Computed values

Bi2 Sn1 Te4 (R-3m, rhombohedral) | r²SCAN+rVV10 (remark: without LO-TO splitting) | highest Γ-point phonon frequency: 143 1/cm [observed: highest zone-centre phonon = 131 cm⁻¹ (single crystal, Raman at 514 nm)]
ordered GaAs0.75P0.25 (P-43m, cubic), electron carriers | HSE06 with spin–orbit coupling | thermoelectric power at 600 K and a carrier density of 1e+18 cm⁻³: -368 uV/K | thermoelectric power at 600 K and a carrier density of 1e+19 cm⁻³: -239 uV/K | thermoelectric power at 600 K and a carrier density of 1e+20 cm⁻³: -177 uV/K | thermoelectric power at 600 K and a carrier density of 1e+21 cm⁻³: -77 uV/K
Ba2 O6 Sr1 Te1 (R-3, rhombohedral), electron carriers | r²SCAN with spin–orbit coupling | thermoelectric power at 300 K and a carrier density of 1e+18 cm⁻³: -399 uV/K | thermoelectric power at 300 K and a carrier density of 1e+19 cm⁻³: -209 uV/K | thermoelectric power at 300 K and a carrier density of 1e+20 cm⁻³: -67 uV/K | thermoelectric power at 300 K and a carrier density of 1e+21 cm⁻³: -41 uV/K
quadruple perovskite TmCu3Fe4O12 (Im-3, cubic) | r²SCAN+U | maximum phonon wavenumber: 647 1/cm | ⟨ωph⟩: 361 1/cm | first-moment Debye temperature: 692 K | maximum phonon gap: 21 1/cm | ZPE: 67.1 meV per atom | specific heat at constant volume at 298 K: 0.490 J g⁻¹ K⁻¹